Ho3TaO7 (C2221) / DFT-r2SCAN / highest phonon frequency: 900 cm-1 / highest longitudinal phonon frequency at gamma: 900 cm-1 / mean phonon frequency: 328 cm-1 / Debye temperature of the mean phonon frequency: 630 K / widest phonon gap: 50 cm-1 / zero point energy: 61.1 meV/atom
BaLaBS4 (P21/m) / DFT-r2SCAN / highest phonon frequency: 652 cm-1 / highest longitudinal phonon frequency at gamma: 651 cm-1 / mean phonon frequency: 239 cm-1 / Debye temperature of the mean phonon frequency: 458 K / widest phonon gap: 158 cm-1 / zero point energy: 44.4 meV/atom
krieselite (Al2F2GeO4) / DFT-r2SCAN / highest phonon frequency: 916 cm-1 / highest longitudinal phonon frequency at gamma: 916 cm-1 / mean phonon frequency: 453 cm-1 / Debye temperature of the mean phonon frequency: 869 K / widest phonon gap: 30 cm-1 / zero point energy: 84.2 meV/atom
Y2Si3O3N4 (P-421m) / DFT-r2SCAN / highest phonon frequency: 1076 cm-1 / mean phonon frequency: 495 cm-1 / Debye temperature of the mean phonon frequency: 949 K / widest phonon gap: 77 cm-1 / zero point energy: 92.0 meV/atom / isochoric specific heat at 298 K: 0.524 J/(g K)
digallium pentatelluride (Ga2Te5) (I4/m, No. 87) / r2SCAN+rVV10 / highest phonon frequency: 242 cm-1 / mean phonon frequency: 116 cm-1 / Debye temperature of the mean phonon frequency: 223 K / widest phonon gap: 29 cm-1 / zero point energy: 21.6 meV/atom / isochoric specific heat at 298 K: 0.217 J/(g K)
F5MnRb2 (P4/mmm, No. 123) / r2SCAN+U / highest phonon frequency: 614 cm-1 / highest longitudinal phonon frequency at gamma: 609 cm-1 / mean phonon frequency: 220 cm-1 / Debye temperature of the mean phonon frequency: 422 K / widest phonon gap: 37 cm-1 / zero point energy: 41.0 meV/atom
SnSi2As4 (P-42m) / DFT-r2SCAN (remark: may be too low, without LO-TO splitting) / highest phonon frequency: 421 cm-1
O3PdSr (Cmcm, No. 63) / DFT-r2SCAN / highest phonon frequency: 618 cm-1 / highest longitudinal phonon frequency at gamma: 618 cm-1 / mean phonon frequency: 342 cm-1 / Debye temperature of the mean phonon frequency: 656 K / widest phonon gap: 0 cm-1 / zero point energy: 63.6 meV/atom
BaFMgSb (P4/nmm, No. 129) / r2SCAN+rVV10 / highest phonon frequency: 309 cm-1 / highest longitudinal phonon frequency at gamma: 309 cm-1 / mean phonon frequency: 159 cm-1 / Debye temperature of the mean phonon frequency: 304 K / widest phonon gap: 46 cm-1 / zero point energy: 29.5 meV/atom
alpha-strontium bromide / r2SCAN+rVV10 / highest phonon frequency: 185 cm-1 / highest longitudinal phonon frequency at gamma: 185 cm-1 / mean phonon frequency: 99 cm-1 / Debye temperature of the mean phonon frequency: 189 K / widest phonon gap: 0 cm-1 / zero point energy: 18.3 meV/atom
BiMnSe3 (P21/m, No. 11) / r2SCAN+rVV10 / highest phonon frequency: 248 cm-1 / mean phonon frequency: 119 cm-1 / Debye temperature of the mean phonon frequency: 228 K / widest phonon gap: 32 cm-1 / zero point energy: 22.1 meV/atom / isochoric specific heat at 298 K: 0.241 J/(g K)
IrS8Sn3 (C2/m, No. 12) / r2SCAN+rVV10 / highest phonon frequency: 352 cm-1 / mean phonon frequency: 219 cm-1 / Debye temperature of the mean phonon frequency: 419 K / widest phonon gap: 27 cm-1 / zero point energy: 40.6 meV/atom / isochoric specific heat at 298 K: 0.335 J/(g K)
CdCsErTe3 (Cmcm, No. 63) / r2SCAN+rVV10 / highest phonon frequency: 176 cm-1 / highest longitudinal phonon frequency at gamma: 176 cm-1 / mean phonon frequency: 89 cm-1 / Debye temperature of the mean phonon frequency: 171 K / widest phonon gap: 0 cm-1 / zero point energy: 16.6 meV/atom
Au2BaF8 (I-4, No. 82) / DFT-r2SCAN / highest phonon frequency: 647 cm-1 / highest longitudinal phonon frequency at gamma: 640 cm-1 / mean phonon frequency: 253 cm-1 / Debye temperature of the mean phonon frequency: 485 K / widest phonon gap: 264 cm-1 / zero point energy: 47.0 meV/atom
TlScSe2 (R-3m) / r2SCAN+rVV10 / highest phonon frequency: 296 cm-1 / highest longitudinal phonon frequency at gamma: 296 cm-1 / mean phonon frequency: 125 cm-1 / Debye temperature of the mean phonon frequency: 239 K / widest phonon gap: 0 cm-1 / zero point energy: 23.2 meV/atom
Al4TiO8 (C2/m) / DFT-r2SCAN / highest phonon frequency: 928 cm-1 / highest longitudinal phonon frequency at gamma: 928 cm-1 / mean phonon frequency: 475 cm-1 / Debye temperature of the mean phonon frequency: 911 K / widest phonon gap: 0 cm-1 / zero point energy: 88.3 meV/atom
O8Sr6Zr (Fm-3m, No. 225) / DFT-r2SCAN / highest phonon frequency: 571 cm-1 / mean phonon frequency: 257 cm-1 / Debye temperature of the mean phonon frequency: 494 K / widest phonon gap: 44 cm-1 / zero point energy: 47.9 meV/atom / isochoric specific heat at 298 K: 0.434 J/(g K)
CuMgInTe3 (Cm) / r2SCAN+rVV10 / highest phonon frequency: 279 cm-1 / highest longitudinal phonon frequency at gamma: 279 cm-1 / mean phonon frequency: 131 cm-1 / Debye temperature of the mean phonon frequency: 251 K / widest phonon gap: 54 cm-1 / zero point energy: 24.3 meV/atom
Sr5(PO4)3Cl (P63/m) / DFT-r2SCAN / highest phonon frequency: 1102 cm-1 / mean phonon frequency: 406 cm-1 / Debye temperature of the mean phonon frequency: 780 K / widest phonon gap: 344 cm-1 / zero point energy: 75.6 meV/atom / isochoric specific heat at 298 K: 0.499 J/(g K)
Gd2NBr3 (P-1) / r2SCAN+rVV10 / highest phonon frequency: 646 cm-1 / mean phonon frequency: 174 cm-1 / Debye temperature of the mean phonon frequency: 335 K / widest phonon gap: 173 cm-1 / zero point energy: 32.4 meV/atom / isochoric specific heat at 298 K: 0.241 J/(g K)
CdPt3 (Cmmm, No. 65) / DFT-r2SCAN / highest phonon frequency: 212 cm-1 / mean phonon frequency: 117 cm-1 / Debye temperature of the mean phonon frequency: 225 K / widest phonon gap: 0 cm-1 / zero point energy: 21.8 meV/atom / isochoric specific heat at 298 K: 0.139 J/(g K)
CrInMnO4 (Imma, No. 74) / r2SCAN+U / highest phonon frequency: 645 cm-1 / highest longitudinal phonon frequency at gamma: 645 cm-1 / mean phonon frequency: 353 cm-1 / Debye temperature of the mean phonon frequency: 678 K / widest phonon gap: 0 cm-1 / zero point energy: 65.7 meV/atom
B2 IrY (Pm-3m, No. 221) / DFT-r2SCAN (remark: may be too low, without LO-TO splitting) / highest phonon frequency: 236 cm-1
boron iodide (BI3) (P63/m, No. 176) / r2SCAN+rVV10 / highest phonon frequency: 719 cm-1 / highest longitudinal phonon frequency at gamma: 714 cm-1 / mean phonon frequency: 194 cm-1 / Debye temperature of the mean phonon frequency: 372 K / widest phonon gap: 367 cm-1 / zero point energy: 36.0 meV/atom
LaFeAsO (P4/nmm) / DFT-r2SCAN / highest phonon frequency: 536 cm-1 / highest longitudinal phonon frequency at gamma: 528 cm-1 / mean phonon frequency: 211 cm-1 / Debye temperature of the mean phonon frequency: 406 K / widest phonon gap: 0 cm-1 / zero point energy: 39.3 meV/atom [experimental value: Debye temperature = 320 K (in the orthorhombic, antiferromagnetic phase, from the low-temperature heat capacity, on single crystals)]
rhodium tetrafluoride (RhF4) (P21/c, No. 14) / r2SCAN+rVV10 (remark: may be too low, without LO-TO splitting) / highest phonon frequency: 716 cm-1
AsCuGa2S2 (I-4m2, No. 119) / DFT-r2SCAN / highest phonon frequency: 349 cm-1 / mean phonon frequency: 200 cm-1 / Debye temperature of the mean phonon frequency: 383 K / widest phonon gap: 0 cm-1 / zero point energy: 37.1 meV/atom / isochoric specific heat at 298 K: 0.399 J/(g K)
GdO24Y15 (C2, No. 5) / DFT-r2SCAN / highest phonon frequency: 609 cm-1 / highest longitudinal phonon frequency at gamma: 607 cm-1 / mean phonon frequency: 318 cm-1 / Debye temperature of the mean phonon frequency: 611 K / widest phonon gap: 33 cm-1 / zero point energy: 59.2 meV/atom
CuFe5O8 (F-43m, No. 216) / r2SCAN+U (remark: may be too low, without LO-TO splitting) / highest phonon frequency: 649 cm-1
Au3Bi4Sm3 (I-43d, No. 220) / r2SCAN+rVV10 / highest phonon frequency: 147 cm-1 / mean phonon frequency: 89 cm-1 / Debye temperature of the mean phonon frequency: 170 K / widest phonon gap: 0 cm-1 / zero point energy: 16.5 meV/atom / isochoric specific heat at 298 K: 0.131 J/(g K)
Y6RhO12 (R-3) / DFT-r2SCAN / highest phonon frequency: 660 cm-1 / mean phonon frequency: 328 cm-1 / Debye temperature of the mean phonon frequency: 628 K / widest phonon gap: 0 cm-1 / zero point energy: 60.9 meV/atom / isochoric specific heat at 298 K: 0.456 J/(g K)
La5CuBi3 (P63/mcm) / r2SCAN+rVV10 / highest phonon frequency: 129 cm-1 / mean phonon frequency: 84 cm-1 / Debye temperature of the mean phonon frequency: 161 K / widest phonon gap: 0 cm-1 / zero point energy: 15.6 meV/atom / isochoric specific heat at 298 K: 0.160 J/(g K)